First-principles data

Q: What does r²SCAN give for ordered ZnTe0.25Se0.625S0.125 (space group P3m1)?
A: The K_0 is 61 GPa.

Q: What does r²SCAN give for Pt7Ag5B2 (space group P31m)?
A: The K_0 is 181 GPa.

Q: What does r²SCAN give for TiMoTe (space group I4/mmm)?
A: The K_0 is 106 GPa.

Q: What does r²SCAN give for Sr2CaONF (space group Imm2)?
A: The K_0 is 80 GPa.

Task: estimate the r²SCAN+U result for MgV2O6 (magnesium metavanadate) (space group C2/c).
Answer: K_0 60 GPa

Q: What does r²SCAN give for Ba7CuAl17Se32 (space group P1)?
A: The K_0 is 30 GPa.

Q: What does r²SCAN give for CaHgO2 (space group R-3m)?
A: The K_0 is 77 GPa.

Task: estimate the GGA-PBEsol result for LaPd5 (space group P6/mmm).
Answer: K_0 150 GPa

Task: estimate the r²SCAN result for Mg2TaN3 (space group P21/c).
Answer: K_0 179 GPa

Task: estimate the r²SCAN+rVV10 result for CuInSe2 (space group P2/m).
Answer: K_0 32 GPa
Experiment gives CuInSe2 (I-42d) a bulk modulus of 75 GPa.

Task: estimate the r²SCAN result for orthorhombic lutetium tungstate.
Answer: K_0 35 GPa

Task: estimate the r²SCAN result for V3Si (trivanadium silicide) (space group P42/n).
Answer: K_0 194 GPa
In the lab, V3Si (Pm-3n) shows a bulk modulus of 176 GPa (300 K).